Calculated properties

ThGeO₄ in I4₁/a, no. 88, holes | r2SCAN with spin–orbit coupling | thermopower at room temperature for a doping level of 1e+18 cm⁻³: 762 μV/K | thermopower at room temperature for a doping level of 1e+19 cm⁻³: 564 μV/K | thermopower at room temperature for a doping level of 1e+20 cm⁻³: 368 μV/K | thermopower at room temperature for a doping level of 1e+21 cm⁻³: 182 μV/K
MgCdS₂ in I4₁/amd, no. 141 | r²SCAN | average on-site force constant of Mg: 63 N/m | average on-site force constant of Cd: 76 N/m | average on-site force constant of S: 91 N/m
FePO₄ in Pna2₁, no. 33 | r2SCAN+U | cell volume per atom: 16 Å3/atom [experiment: FePO4 (P3121): volume 13.66 Å³/atom (293 K, diffraction)]
AgGaSeS in Cc, no. 9 | r²SCAN (remark: signs depend on the cell's orientation) | Pockels coefficient r51: 3.56 pm/V | Pockels coefficient r42: -3.41 pm/V | Pockels coefficient r13: 3.33 pm/V | Pockels coefficient r23: -3.26 pm/V | Pockels coefficient r53: 0.72 pm/V | Pockels coefficient r31: 0.54 pm/V